{"formula": "Ta2Cu", "sg": "P2_1/m", "xc": "r2SCAN", "average distance from the Ta site to its 14 nearest neighbors [Å]": 2.958}
{"formula": "Sc4Se3O4", "sg": "Amm2", "xc": "r²SCAN+D3(BJ)-ATM", "volume per atom [Å³/atom]": 15.2}
{"formula": "Ca2La4Hf2ON", "sg": "I4/mmm", "xc": "TPSS", "density of states within about 0.2 eV of the Fermi energy [states/eV per atom]": 1.238}
{"formula": "AgCuZnSiSe4", "sg": "I-4", "xc": "r2SCAN", "computed VBM–CBM gap [eV]": 1.11}
{"formula": "AlGa3N3As", "sg": "Cm", "xc": "PBEsol", "remark": "without LO-TO splitting", "highest-frequency Γ mode without LO–TO splitting [cm⁻¹]": 605}
{"formula": "YZn2Ge", "sg": "P4/mmm", "xc": "MN12-SX", "computed VBM–CBM gap [eV]": 0.00}
{"formula": "BaSrF2", "sg": "R-3m", "xc": "PBEsol", "density of states within about 0.2 eV of the Fermi energy [states/eV per atom]": 0.297, "average Fermi velocity [10⁵ m/s]": 2.510, "polycrystalline shear modulus in the Voigt-Reuss-Hill approximation [GPa]": 16.22, "Hill-averaged Young's modulus [GPa]": 42.52, "elastic modulus C11 [GPa]": 60.86, "elastic modulus C12 [GPa]": 27.84}
{"formula": "Fr2Tl2I3Br", "sg": "Pm", "case": "+2% uniaxial strain along [001]", "xc": "r2SCAN", "volume per atom [Å³/atom]": 50.4}
{"formula": "Mg4Zn3O7", "sg": "I4/mmm", "case": "-3% biaxial strain in the (001) plane", "xc": "revPBE0", "computed smallest valence-to-conduction band gap at the same k-point [eV]": 5.396}
{"formula": "BrCl", "sg": "Cmcm", "case": "+1% biaxial strain in the (100) plane, other dimensions held", "xc": "PBEsol+D4", "remark": "doubtful: it relaxed to a cell whose proportions differ from the given one's by over 8%", "softest optical mode frequency at q = 0 (negative if unstable) [cm⁻¹]": 43.36}
{"formula": "Cu3Se2", "sg": "R32", "case": "on the lattice of Pd3Se2", "xc": "LAK", "computed VBM–CBM gap [eV]": 0.00}
{"formula": "Sr2BiTaO6", "sg": "C2/m", "xc": "MACE-MPA-0 (machine-learned potential)", "volume per atom [Å³/atom]": 15.3}
{"formula": "HfMoS3Te", "sg": "P3m1", "xc": "rev-vdW-DF2", "remark": "without LO-TO splitting", "highest-frequency Γ mode without LO–TO splitting [cm⁻¹]": 385}
{"formula": "NbRu3RhAl3", "sg": "Amm2", "xc": "r2SCAN", "dimensionless electron–phonon coupling λ_el-ph": 0.173, "mean free path of electrons at room temperature [nm]": 14.72}
{"formula": "Mg2Pt", "sg": "C2/c", "xc": "HSE06", "E_form [eV per atom]": -0.70, "observed": "Mg2Pt (I4/mcm): formation enthalpy = -195.6 kJ/mol (powder, 298 K, solution calorimetry in tin)"}
{"formula": "TaGe2", "sg": "P4/nmm", "xc": "PBEsol+SOC", "remark": "doubtful: it includes the strain energy of another functional's geometry", "E_form [eV per atom]": -0.21}